Simulation summary

crystal & symmetry & method & result & expt. \\
\hline
Co2 Na7 O6 & C2/c, #15 & HSE06+D3 & lattice constant a 14.146 Å; lattice constant b 5.662 Å; lattice constant c 10.487 Å; cell angle β 106.11 degrees & - \\
P-phase sodium niobate & - & MS2 & lattice constant a 5.499 Å; lattice constant b 5.580 Å; lattice constant c 15.432 Å & a = 3.915 Å (perovskite, on the paper's own axes) \\
Cs2ZnGe3S8 & P21/c & revTPSS & lattice constant a 7.329 Å; lattice constant b 17.004 Å; lattice constant c 15.598 Å; cell angle β 120.19 degrees & - \\
AuTeI & P21/c & vdW-DF-cx & lattice constant a 7.062 Å; lattice constant b 7.553 Å; lattice constant c 7.380 Å; cell angle β 105.21 degrees & a = 7.313, b = 7.624, c = 7.255 Å (crystal structure determination, on the paper's own axes) \\
3C-SiC & F-43m & optB88-vdW & lattice constant a 4.381 Å & a = 4.35 Å (fcc) \\
uranium tetraboride (UB₄) & P4/mbm, #127 & optB86b-vdW & lattice constant a 7.016 Å; lattice constant c 3.943 Å & a = 7.075, c = 3.979 Å (UB4 type, X-ray diffraction) \\
MgCu2-type ZrV₂ & - & revPBE+D3 & lattice constant a 7.191 Å & a = 7.43 Å (MgCu2 type) \\
orthorhombic palladium disulfide & - & BEEF-vdW & lattice constant a 5.536 Å; lattice constant b 5.627 Å; lattice constant c 8.262 Å & a = 5.46, b = 5.541, c = 7.531 Å (diffraction, on the paper's own axes) \\
CsCl-type PdAl & - & OFR2 & lattice constant a 3.042 Å & a = 3.036 Å (β) \\
LaPd2As2 & I4/mmm & r2SCAN0 & lattice constant a 4.332 Å; lattice constant c 10.254 Å & - \\
Th2Se5 & Pbcn & BLYP & lattice constant a 8.210 Å; lattice constant b 10.963 Å; lattice constant c 8.214 Å & a = 7.922, b = 10.716, c = 7.938 Å (diffraction, on the paper's own axes) \\
manganese phosphorus triselenide (MnPSe₃) & R3̄, #148 & HSEsol & lattice constant a 6.328 Å; lattice constant c 20.696 Å & a = 6.394, c = 20.019 Å (100 K) \\